Formula	Space group	Case	Functional	Result	measured
Ag₂NiSn	No. 6	+2.4% equibiaxial strain in (001)	PBEsol	average volume per atom 17.0 Å³/atom	-
Cl₆Cs₂Pt	No. 225	-	TPSS	calculated E_g 2.27 eV	optical gap = 2.16 eV (powder)
ordered In₀.₅Ga₀.₅N	No. 115	-1% equibiaxial strain in (001)	PBE	strain perpendicular to the (001) plane 1.115 %	-
O₆Si₂Sn	No. 21	same cell size and shape as Si₂GeO₆	PBEsol	mean distance to the closest neighbouring atom 1.634 Å; mean bond length between the Sn site and its 4 nearest neighbours 1.918 Å	-
F₁₂K₂Mn₃Zr	No. 166	-	r2SCAN	magnetic moment per atom 0.28 Bohr magnetons per atom	-
Al₃AsSb₂	No. 119	-	PET-OMAD-S (machine-learned potential)	C44 38.95 GPa; VRH Poisson's ratio 0.267; estimated Vickers hardness (empirical correlation) 4.523 GPa; longitudinal sound speed in the polycrystalline material 4.795 km/s; transverse elastic wave velocity in the polycrystal 2.702 km/s; Debye temperature from elastic constants 298.5 K	-
BeSeTeZn	No. 156	-	PBE	Debye temperature from elastic constants 294.8 K	-
cubic HfO₃Pb	No. 221	-	PBEsol	conduction-band effective mass 0.26 m0	-
AlInN₃Sc	No. 156	-	PET-MAD-S 1.6 (machine-learned potential)	K_0 217 GPa	-
wurtzite CdTe	-	-	MS2	calculated E_g 1.06 eV	CdTe (P63mc): band gap = 1.47 eV (film, UV-Vis absorption)
P3-type NaS₂V	-	-	LDA	calculated E_g 0.00 eV	-
hexagonal close-packed Al	-	[1-100], [11-20] shear strain component = +3%	PBEsol	softest optical mode frequency at q = 0 (negative if unstable) 145.5 1/cm	-
Cd₄GeO₈Si	No. 82	-	r2SCAN	calculated E_g 1.87 eV	-
β-InSe	No. 194	-	PBE+D3(BJ)	length of lattice vector a 4.033 Å; c 16.77 Å; mass density 5.447 g/cc; mean distance to the closest neighbouring atom 2.661 Å	a = 4.005, c = 16.64 Å, density = 5.55 g/cm³ (hexagonal)
CoFeNi₂	No. 216	-	PBEsol	length of lattice vector a 5.565 Å; mass density 8.949 g/cc; mean distance to the closest neighbouring atom 2.410 Å	-
Si₅Ta₃	No. 47	-	r2SCAN	formation enthalpy -0.21 eV atom⁻¹	-